Benchmark for Ca4Bi6O13 (Amm2)

Band gap. Calculations give 1.83 eV with DFT-LDA, 1.97 eV with MS-PBEl, 2.90 eV with HSE06 hybrid DFT, 1.81 eV with DFT (PBEsol), 2.94 eV with TASK, 3.65 eV with DD-r2SCANH, 2.21 eV with r2SCAN+rVV10, 3.40 eV with HISS, 2.27 eV with r2SCAN meta-GGA, 2.30 eV with r2SCAN+D3(BJ) and 3.31 eV with GW (G0W0 from r2SCAN). Measurements give 2.82 eV (powder, diffuse reflectance).